Computed values

According to r2SCAN meta-GGA, Sc₃Mn₂Si₃ (space group Cmcm) has a density of 4.04 g/cm³, a cohesive energy of 4.79 eV/atom and a states at Fermi level of 0.605 per eV per atom.
According to r2SCAN meta-GGA, La2NiSn6 (space group Amm2) has a net magnetic moment of 0.00 μB per atom.
At the r2SCAN+U level, ZnMo₂O₄ (space group Fd3̄m) shows a formation energy of -1.88 eV per atom.
According to r2SCAN meta-GGA, InTiO (space group P321) (remark: the magnetic order is undecided) has a largest atomic moment of 1.00 μB, a magnetisation of 0.04 T, a size of the spin polarisation at Fermi level of 23 % and a lead of parallel spins over the best other order of 0.0 meV per magnetic atom.
At the r2SCAN meta-GGA level, KTcO3 (space group Pm-3m) shows a density of 5.24 g/cm³, an energy above competing phases of -1 meV/atom, a cohesive energy of 4.93 eV/atom and a states at Fermi level of 0.28 per eV per atom.
According to r2SCAN+rVV10, IrZn2Sb (space group P63cm) has a volume of 17.3 Å³ per atom.
At the r2SCAN meta-GGA level, Mn₈Si (space group P2₁/m) shows an energy above competing phases of 35 meV/atom and a cohesive energy of 3.48 eV/atom.
According to r2SCAN meta-GGA, Ba₃YN₃ (space group Pnma) has a density of 5.61 g/cm³, an energy above competing phases of 140 meV/atom and a cohesive energy of 4.38 eV/atom.
According to r2SCAN meta-GGA, Y₃CuO₅ (space group P6₃/mmc) has a volume of 14.6 Å³ per atom.
At the r2SCAN meta-GGA level, Co₃Rh₅ (space group R3̄m) shows a bulk modulus of 239 GPa.
According to r2SCAN meta-GGA, the (101̄3) ScFe₂Ge surface (space group P6₃/mmc) has a surface energy of 0.93 J/m².
At the r2SCAN+rVV10 level, Mg₅CBi₂ (space group Pnma) shows a formation energy of -0.14 eV per atom.
At the r2SCAN meta-GGA level, Nb2In (space group P-3m1) shows a volume of 19.1 Å³ per atom.
At the r2SCAN meta-GGA level, FeNi₃Ge₄ (space group Pm) shows a formation energy of -0.17 eV per atom.
According to PBEsol+DMFT at 600 K with U = 10 eV, J = 1.3 eV and a fixed double counting, paramagnetic, Co₂PdS₄ (space group Imma) (u: 10.0, j: 1.3, double counting: fixed, bands: pbesol, kelvin: 600) has a paramagnet's gap by DMFT of 0.0 eV, a mass enhancement by DMFT of 1.61, an electronic heat capacity coefficient γ by DMFT, per formula unit of 13.3 mJ/(mol K²), a paramagnet's largest lasting local moment along one axis by DMFT of 0.57 μB and a largest instantaneous local moment along one axis by DMFT of 1.67 μB.
According to r2SCAN meta-GGA, Na₃Mg₃Hf₇TaN₁₄ (space group R3) has a formation energy of -1.55 eV per atom.
According to r2SCAN+rVV10, CuIn₅S₈ thiospinel has a net magnetic moment of 0.00 μB per atom.
In experiments on ZrN (NaCl type, Fm-3m), the cohesive energy is 7.52 eV per atom. In experiments on ZrN (cubic, Fm-3m), the density is 7.35 g/cm³ (theoretical density). According to r2SCAN meta-GGA, ZrN (space group P63/mmc) (no spin) has a density of 6.19 g/cm³, a cohesive energy of 7.01 eV/atom and a states at Fermi level of 0.396 per eV per atom.
According to r2SCAN+rVV10, Hg₅GaP₂O (space group P1̄) has a volume of 22.6 Å³ per atom.
According to r2SCAN meta-GGA, the (311) surface of spinel CdCr2S4 (space group Fd-3m) (remark: may be polar) has a surface energy of 0.88 J/m².
At the r2SCAN meta-GGA level, RbSr₂AsI₂ (space group P3) shows a volume of 42.2 Å³ per atom.
According to r2SCAN meta-GGA, ScZrMn₃Co (space group Cmc2₁) has a formation energy of -0.17 eV per atom.
According to r2SCAN meta-GGA, Cu₂VO₅ (space group P1̄) has a largest atomic moment of 0.92 μB, a magnetisation of 0.00 T and a lead of parallel spins over the best other order of -7 meV per magnetic atom.
According to r2SCAN meta-GGA, Ce2H4Se (space group R-3m) has a formation energy of -1.09 eV per atom.
As measured, Mn2As (P4/nmm) has a volume of 14.86 Å³/atom (diffraction). According to r2SCAN meta-GGA, Mn₂As (dimanganese arsenide) (space group P4/nmm) has a volume of 15.7 Å³ per atom.
At the r2SCAN+U+rVV10 level, Cu₂FeGaRh₂O₇ (space group R3m) shows a formation energy of -1.22 eV per atom.
At the r2SCAN+rVV10 level, ordered AlSb₀.₅As₀.₅ (space group P4̄m2) shows a formation energy of -0.39 eV per atom.
At the r2SCAN meta-GGA level, Nb₅Pd (space group Cmmm) shows a formation energy of -0.10 eV per atom.
According to r2SCAN meta-GGA, LaCoC (space group P4₂/mmc) has a bulk modulus of 114 GPa.
At the PBEsol+DMFT at 600 K with a fixed double counting, paramagnetic level, Co₅Pd₈S₁₄ (space group C222) (double counting: fixed, bands: pbesol, kelvin: 600) shows a paramagnet's gap by DMFT of 0.0 eV, a mass enhancement by DMFT of 1.72, an electronic heat capacity coefficient γ by DMFT, per formula unit of 49.6 mJ/(mol K²), a paramagnet's largest lasting local moment along one axis by DMFT of 0.72 μB and a largest instantaneous local moment along one axis by DMFT of 1.69 μB.
According to r2SCAN+rVV10, C₃₆N₂S₅ (space group C2) has a formation energy of 0.07 eV per atom.
According to r2SCAN meta-GGA, La₂Nb₆W₃Te₃O₃₆ (space group P3̄m1) has a calculated band gap of 2.23 eV.